rMS-RPBEl gives TiW3 [P2/m] a volume of 15.8 Å³ per atom.
HSE06 hybrid DFT predicts that YTiAl4 intermetallic [F-43m, no. 216] (remark: without LO-TO splitting) has a highest zone-center phonon of 470 cm⁻¹.
HSE12 predicts that TaMoZn4 intermetallic [F-43m, no. 216] has a density of states within about 0.2 eV of the Fermi level of 0.247 states/eV per atom.
RS-DDH gives In2TeS4 [C2/m, no. 12] ((001)-plane biaxial strain: -1.5%) a theoretical band gap of 1.90 eV.
SevenNet-l3i5 (machine-learned potential) gives InAuCu2Sn8 [I4/mmm] (remark: without LO-TO splitting) a highest zone-center phonon of 129 cm⁻¹.
PBEsol+DMFT predicts that Ta3W4Mo intermetallic [Pmm2, no. 25] has a largest lasting moment of a d shell in the paramagnet of 0.041 μB, a largest instantaneous moment of a d shell of 1.740 μB and a mass enhancement of the quasiparticles of 1.010.
Experiment gives SrS2 (C2/c) a band gap of 2.47 eV (nanostructure, diffuse reflectance). B3PW91 predicts that SrS2 [C2/c] has a theoretical band gap of 2.93 eV.
DFT (PBEsol) predicts that TiAl3-type InPd3 [I4/mmm, no. 139] ((110)-plane biaxial strain: +1%) has a density of states within about 0.2 eV of the Fermi level of 0.455 states/eV per atom, a mean Fermi velocity of 5.847 10⁵ m/s, an energy relative to the unstrained cell of 2.157 meV/atom and a mean in-plane stress, positive in tension of 2.189 GPa.